niobium arsenide (space group I4$_1$md, #109) (uniaxially strained by +1.2% along [001]) was studied in SevenNet-l3i5 (machine-learned potential), where its V/N equals 17.9 Å³/atom. In experiments on unstrained NbAs (I41md), the volume is 17.39 Å³/atom (diffraction). Within SevenNet-l3i5 (machine-learned potential), AgAl$_3$ (space group C2/m, #12) (biaxial ε$_∥$ = -1.6%, (001) plane) is found to have a V/N of 16.8 Å³/atom. Within rev-vdW-DF2, PbZnSe$_2$ (space group P$\bar{6}$m2, #187) is found to have a V/N of 31.2 Å³/atom. Li$_2$AgHF$_2$ (space group P$\bar{3}$m1, #164) (biaxial ε$_∥$ = -0.75%, (0001) plane) was studied in SevenNet-l3i5 (machine-learned potential), where its V/N equals 10.6 Å³/atom. Within PET-OMAD-S (machine-learned potential), BeLa$_3$PS$_4$ (space group P$\bar{4}$3m, #215) (biaxial ε$_∥$ = +2%, (001) plane) is found to have a V/N of 25.3 Å³/atom. rock-salt CsCl (space group Fm-3m) was studied in GGA-PBEsol, where its V/N equals 40.9 Å³/atom. In experiments on it, the volume is 43.24 Å³/atom (diffraction). MoGeSi (space group I4mm) (+3% biaxial strain in the (001) plane) was studied in GGA-PBE, where its V/N equals 15.2 Å³/atom. Within GFN1-xTB (tight binding), ordered Ge$_{0.1}$Si$_{0.9}$ (space group R3m, #160) is found to have a V/N of 22.2 Å³/atom. Y$_3$ScO$_6$ (space group P3m1, #156) was studied in GGA-PBEsol, where its V/N equals 12.7 Å³/atom. ordered Ta$_{0.5}$Nb$_{0.5}$Si (space group R$\bar{3}$m, #166) (external pressure of 4 GPa) was studied in GGA-PBEsol, where its V/N equals 16.2 Å³/atom. CSi9 (space group I-4) was studied in GFN1-xTB (tight binding), where its V/N equals 19.3 Å³/atom. Within GGA-PBEsol, Ni$_2$Cu$_3$Al$_2$ (space group R3m, #160) (biaxial ε$_∥$ = -1%, (0001) plane) is found to have a V/N of 11.7 Å³/atom. Within GGA-PBEsol, CoTa2O6 (space group P42/mnm) (+0.75% uniaxial strain along [100]) is found to have a V/N of 11.3 Å³/atom. Measurements on unstrained CoTa2O6 (P42/mnm) find a volume of 11.43 Å³/atom (diffraction). Within PET-OMAD-S (machine-learned potential), w-BN (space group P63mc) (-3% biaxial strain in the (10-10) plane) is found to have a V/N of 5.6 Å³/atom. Measurements on unstrained BN (F-43m) find a volume of 5.91 Å³/atom (diffraction). rock-salt germanium selenide was studied in TPSS, where its V/N equals 21.8 Å³/atom. When GeSe (Pnma) is measured, the volume is 22.57 Å³/atom (diffraction). Within r2SCAN meta-GGA, tetragonal tungsten disilicide (space group I4/mmm, #139) is found to have a V/N of 13.5 Å³/atom. When it is measured, the volume is 13.48 Å³/atom (diffraction).